## tetragonal AlBP2 (space group P-4m2)
HSEsol results
calculated smallest direct gap: 1.373 eV

## cubic BAs, at 2.5 GPa
r²SCAN results
volume: 13 Å³ per atom
experiment: BAs (F-43m) at ambient pressure: volume = 13.63 Å³/atom (diffraction)

## hexagonal TiNb2CN2 (space group P-6m2)
r²SCAN results
density of states within about 0.2 eV of the Fermi level: 0.672 states/eV per atom
shear modulus (Hill average): 159.1 GPa
Young's modulus (Hill average): 403.8 GPa
elastic constant C11: 526.4 GPa
elastic constant C12: 188.7 GPa
elastic constant C13: 107.5 GPa

## cubic LiHgP (space group F-43m)
LDA results
shear modulus (Hill average): 36.96 GPa
Young's modulus (Hill average): 93.38 GPa
elastic constant C11: 105.3 GPa
elastic constant C12: 46.00 GPa
elastic constant C44: 42.81 GPa
Poisson's ratio (Hill average): 0.263